{"formula": "MnPS3", "sg": "#12", "xc": "r2SCAN+rVV10", "remark": "not the ground state", "largest single-site spin moment (m_max) [Bohr magnetons]": 4.382, "experiment": "ordered moment = 4.43 μB (monoclinic layered, antiferromagnetic, for Mn, neutron powder diffraction)"}
{"formula": "(1 1 0) cubic BP surface", "case": "t_film = 8.0 Å", "xc": "DFT (PBEsol)", "VBM depth below vacuum [eV]": 5.67}
{"formula": "ScGe2InTe5", "sg": "P3m1", "xc": "DFT-LDA", "bulk modulus B_0 [GPa]": 39}
{"formula": "ZnGeHf2O6", "sg": "#146", "xc": "DFT (PBEsol)", "heat of formation [eV/atom]": -2.58}